Crystal  Space group  Case  Functional  Result  observed
NiCuRu2  P3m1  -  DFT (PBEsol)  volume 12 Å³/atom  -
CdSr  Pm-3m  +3.38% shear strain between [001] and [110]  DFT (PBEsol)  electrons' mean free path at 300 K 7.895 nm  -
LiBSiO4  I-4  -  PET-OMat-S (machine-learned potential)  volume 10 Å³/atom  volume = 9.29 Å³/atom (diffraction)
AlGaN2  P3m1  +1% biaxial strain in the (0001) plane  PET-OMAD-S (machine-learned potential)  mean lattice thermal conductivity at 300 K 151.5 W/(m K); lattice thermal conductivity across the c axis at 300 K 173.2 W/(m K); lattice thermal conductivity along the c axis at 300 K 108.2 W/(m K); mean lattice thermal conductivity at 300 K with a single isotope of each element 161.0 W/(m K)  -
L11 CuPt  -  +2% biaxial strain in the (0001) plane  MEAM (force field)  volume 14 Å³/atom  -
rock-salt lead selenide  -  -2.4% biaxial strain in the (001) plane  PET-MAD-S 1.6 (machine-learned potential)  lowest optical phonon at the zone centre (negative if imaginary) 45.80 cm⁻¹  -
TaMoCN  P3m1  -  PET-OMat-S (machine-learned potential)  volume 11 Å³/atom  -
NaCl-type cesium fluoride  -  -  GW (G0W0@PBE)  calculated smallest direct gap 8.534 eV  -
AlInP2  P3m1  -  r2SCAN+rVV10  calculated smallest direct gap 2.077 eV  In0.5Al0.5P (zincblende random alloy, F-43m): smallest direct gap = 2.6 eV (film, low-temperature optical absorption)
rhombohedral aluminum carbide  -  -2.4% biaxial strain in the (0001) plane, other dimensions held  PBE+D3  calculated smallest direct gap 2.025 eV  -
zinc-blende beryllium telluride  -  at 6 GPa  DFT (PBEsol)  shear modulus (Hill average) 44.66 GPa; Young's modulus (Hill average) 113.7 GPa; elastic constant C11 124.9 GPa; elastic constant C12 62.34 GPa; elastic constant C44 56.69 GPa  BeTe (F-43m): C11 = 89 GPa (film, Raman frequencies of folded acoustic phonons)
CaZnO2  I41/amd  -  DFT (PBEsol)  calculated smallest direct gap 3.101 eV  -